DFT results

Crystal; Space group; Method; Volume [Å³/atom]; expt.
Bi2SrO6; No. 162; PBEsol; 16.0; volume 15.77 Å³/atom (diffraction)